{"compound": "NbO4Ta", "space_group": "Cmmm, #65", "system": "at 8 GPa", "method": "TPSS", "calculated energy gap [eV]": 0.00}
{"compound": "GaInSSe", "space_group": "R3m, #160", "system": "+0.8% biaxial strain in the (0001) plane", "method": "HSE06@PBE", "calculated energy gap [eV]": 1.12}
{"compound": "Ga2Al3Sb5", "space_group": "I-4m2", "system": "at 6 GPa", "method": "PBE0", "calculated energy gap [eV]": 2.02}
{"compound": "Al3GaMg2O8", "space_group": "C2/m, #12", "system": "-2.4% biaxial strain in the (100) plane, other dimensions held", "method": "HSE06@PBE", "calculated energy gap [eV]": 5.99}
{"compound": "PbSi2C2Sn", "space_group": "P3m1", "system": "-2.4% uniaxial strain along [0001]", "method": "rSCAN", "calculated energy gap [eV]": 0.00}
{"compound": "Li2O6OsTa", "space_group": "R3, #146", "system": "+1.2% biaxial strain in the (0001) plane", "method": "DFT (LDA)", "calculated energy gap [eV]": 0.00}
{"compound": "CdF4Zn", "space_group": "Cmmm, #65", "system": "at 6 GPa", "method": "DFT-PBEsol", "calculated energy gap [eV]": 2.88}
{"compound": "AlB3Sb4", "space_group": "P-43m, #215", "system": "+4.5% shear strain between [001] and [110]", "method": "HSE06@PBE", "remark": "doubtful: the step to a band edge, which was taken from another method's bands, may not hold here", "calculated energy gap [eV]": 0.00}
{"compound": "AlGaO3", "space_group": "R-3, #148", "experiment": "AlGaO3 (alloy, R-3c): band gap = 6.45 eV (film, XPS energy-loss onset)", "method": "DFT-PBEsol", "calculated energy gap [eV]": 4.03}
{"compound": "MoSe8W3", "space_group": "Imm2, #44", "system": "+2% biaxial strain in the (010) plane", "method": "PBE+D3(BJ)", "calculated energy gap [eV]": 0.79}
{"compound": "AuNi2Pd", "space_group": "I-4m2, #119", "method": "DFT-PBEsol", "calculated energy gap [eV]": 0.00}
{"compound": "Cu5O8Zn3", "space_group": "P4mm, #99", "method": "DFT-HSE06", "calculated energy gap [eV]": 0.00}
{"compound": "Sb2Se2Te", "space_group": "R3m, #160", "system": "+2% biaxial strain in the (0001) plane, other dimensions held", "method": "PBE+D3(BJ)", "calculated energy gap [eV]": 0.25}
{"compound": "In2Ga8As5Sb5", "space_group": "Cm", "system": "+2% biaxial strain in the (001) plane, other dimensions held", "method": "DFT-PBEsol", "remark": "doubtful: the gap is so narrow that the bands may be crossed or inverted", "calculated energy gap [eV]": 0.04}
{"compound": "BiGaLu2O6", "space_group": "P-6m2, #187", "method": "DFT (LDA)", "calculated energy gap [eV]": 1.35}
{"compound": "Si6GeC5", "space_group": "P31m", "method": "PBEsol+D3(BJ)", "calculated energy gap [eV]": 1.41}